First-principles data

We ran rVV10 on P₄SeS in P1̄ and found that its volume is 23.4 Å³/atom.

We ran SevenNet-0 (machine-learned potential) on Ga₄AlP₂As₃ in R3m and found that its volume is 22.5 Å³/atom.

When C40 chromium disilicide (under biaxial strain of -0.5% in the (0001) plane) is calculated with DFT (r2SCAN), the volume is 11.5 Å³/atom. As measured, unstrained CrSi2 (P6422) has a volume of 12.02 Å³/atom (diffraction).

When Y₆AlGaCN in F4̄3m is calculated with DFT (PBEsol), the volume is 21.7 Å³/atom.

When the strontium beryllium antimonide Sr₂BeSb₂ in Cmc2₁ is calculated with DFT (PBEsol), the volume is 30.7 Å³/atom.

When TeSeO₆ in Pnn2 is calculated with DFT (r2SCAN), the volume is 11.6 Å³/atom.

We ran SOGGA on WAlSeS3 in Amm2 and found that its volume is 19.1 Å³/atom.

We ran PET-MAD-S 1.6+D3(BJ) (machine-learned potential) on GeAsSe in Pnna (under biaxial strain of +1.5% in the (001) plane) and found that its volume is 26.0 Å³/atom. As measured, unstrained GeAsSe (Pnna) has a volume of 24.94 Å³/atom (diffraction).

When Be₂CdS₂Se in Cmc2₁ is calculated with DFT (r2SCAN), the volume is 18.3 Å³/atom.

We ran r2SCAN+D3(BJ) on Na₄H₄TeS₃ in Cm and found that its volume is 17.6 Å³/atom.

When Ca₃Mg intermetallic in P6̄m2 is calculated with BEEF-vdW, the volume is 38.5 Å³/atom.

When FeNi2Te4 in C2/m (+2% biaxial strain in the (001) plane) is calculated with CHGNet 0.3.0 (machine-learned potential), the volume is 20.5 Å³/atom.

We ran DFT (r2SCAN) on NbRu₃ intermetallic in I4/mmm and found that its volume is 14.6 Å³/atom.

When Al₂NP in Pmc2₁ (pressure: 8 GPa) is calculated with r2SCAN+D3(BJ), the volume is 13.8 Å³/atom.

When Ga₄Al₃Sb₄As₃ in R3m is calculated with DFT (r2SCAN), the volume is 26.3 Å³/atom.

When Fe2P-type Pt2Ge in P-62m is calculated with optB88-vdW, the volume is 16.1 Å³/atom.

When the zinc cadmium tin antimonide ZnCdSn₂Sb₄ in I4̄ is calculated with DFT (PBEsol), the volume is 32.6 Å³/atom.

We ran PET-MAD-S 1.6+D3(BJ) (machine-learned potential) on the cesium gallium fluoride CsGaF₄ in P4/mmm and found that its volume is 16.0 Å³/atom.

When BiGaSO₆ in P312 is calculated with DFT (PBEsol), the volume is 11.3 Å³/atom.

We ran DFT (PBEsol) on CsBa2TaO5 in Immm and found that its volume is 17.8 Å³/atom.

We ran optB88-vdW on TaPd₂Al intermetallic in P4/mmm and found that its volume is 15.4 Å³/atom.

When the strontium magnesium zinc silicide SrMgZn₂Si₂ in P3̄m1 is calculated with DFT (PBEsol), the volume is 19.5 Å³/atom.

When GaBP₂ in P3m1 (under biaxial strain of -1.5% in the (0001) plane) is calculated with revTPSS, the volume is 15.3 Å³/atom.

We ran GFN1-xTB (tight binding) on GeSi₆C in P3m1 and found that its volume is 19.6 Å³/atom.